## ordered BeTe₀.₅S₀.₅ (space group No. 115)
PET-OMAD-S (machine-learned potential) results
mean atomic volume: 17.9 A^3/atom

## RuZr₂B (space group No. 194)
AM05 results
ΔE_f: -0.21 eV per atom

## Cu (space group Fm-3m), +3% uniaxial strain along [111], other dimensions held
GFN1-xTB (tight binding) results
strain energy E_s: 3.148 meV/atom
σ (uniaxial, tension positive): 2.487 GPa

## ordered In₀.₅Sc₀.₅N (space group No. 115)
revPBE results
mean atomic volume: 15.7 A^3/atom

## RhRu₃ (space group No. 187)
GGA-PBEsol results
remark: without LO-TO splitting
top zone-centre optical mode: 269 cm-1

## Nb2C (space group P-3m1)
r²SCAN results
calculated band gap: 0.00 eV
measured: NbC0.5 (alloy, orthorhombic): band gap 0 eV (a metal, no gap)

## GaAl2P2Sb (space group Cm)
PET-OMat-S (machine-learned potential) results
lowest zone-centre optic mode frequency (negative when imaginary): 78.59 cm-1

## α-CaF₂, (001)-plane biaxial strain: +3%
LDA results
mean atomic volume: 13.4 A^3/atom
measured: unstrained CaF2 (Fm-3m): volume 13.50 Å³/atom (100 K, diffraction)

## PbPdHf (space group No. 216)
GGA-PBEsol results
remark: doubtful: the gap is so narrow that the bands may be inverted
hole conductivity effective mass (directional harmonic mean): 0.420 m_0

## Al₂PtLi (space group No. 225), cell parameters taken from LiPtGa₂
PET-OMAD-S (machine-learned potential) results
lowest zone-centre optic mode frequency (negative when imaginary): 179.8 cm-1

## ordered Mg₀.₅Zn₀.₅Te (space group No. 160)
PET-OMAD-S (machine-learned potential) results
bulk modulus B: 40 GPa

## hcp Zn (space group No. 194), (112̄0)-plane biaxial strain: +1.5%
PET-MAD-S 1.6 (machine-learned potential) results
remark: doubtful: it relaxed to a cell whose proportions differ from the given one's by over 8%
strain energy E_s: 3.004 meV/atom
average in-plane stress (σ_xx + σ_yy)/2 (tensile > 0): 2.080 GPa

## B1 CaS
GGA-PBE results
hole conductivity effective mass (directional harmonic mean): 0.492 m_0

## AuGaPAs (space group P3m1)
SevenNet-0 (machine-learned potential) results
remark: doubtful: it relaxed to a cell whose proportions differ from the given one's by over 8%
shear modulus (VRH average): 14.12 GPa
Young's modulus (Voigt–Reuss–Hill average): 39.84 GPa
C11: 96.88 GPa
C12: 68.34 GPa
C13: 57.70 GPa
C33: 106.1 GPa

## SnGaSrH (space group No. 156), cell parameters taken from BaGaSnH
GGA-PBE results
calculated band gap: 0.00 eV

## ordered In₀.₅Al₀.₅N (space group No. 156)
GLLB-SC results
hole conductivity effective mass (directional harmonic mean): 0.551 m_0

## wurtzite CdS (space group P63mc)
HSE06@PBE results
calculated band gap: 2.11 eV
measured: band gap 2.4 eV (greenockite)

## ordered In₀.₇₅Ga₀.₂₅N (space group No. 166)
GGA-PBEsol results
mean atomic volume: 11.8 A^3/atom

## ScLiS₂ (space group No. 166)
GW (G₀W₀@PBEsol) results
calculated band gap: 2.86 eV

## ordered In₀.₅Ga₀.₅N (space group No. 115), +2.4% [001] uniaxial strain, lateral dimensions fixed
PW91 results
strain energy E_s: 4.759 meV/atom
σ (uniaxial, tension positive): 4.818 GPa

## breithauptite (NiSb), +3% [0001] uniaxial strain, lateral dimensions fixed
SevenNet-l3i5 (machine-learned potential) results
strain energy E_s: 7.482 meV/atom
σ (uniaxial, tension positive): 4.367 GPa

## Heusler LuPd2In (space group Fm-3m)
GGA-PBEsol results
mass density: 11.51 g cm⁻³
average nearest-neighbor distance: 2.866 angstrom
unit cell dimension a: 6.619 angstrom
mean In-site bond distance (CN = 8): 2.866 angstrom
measured: a = 6.635 Å (powder X-ray diffraction)

## zinc-blende CdTe, uniaxial [110] strain of +0.8%
MACE-MPA-0 (machine-learned potential) results
strain energy E_s: 0.240 meV/atom
σ (uniaxial, tension positive): 0.260 GPa

## zinc-blende ZnTe
HSE06@PBE results
calculated band gap: 2.23 eV
measured: band gap 2.26 eV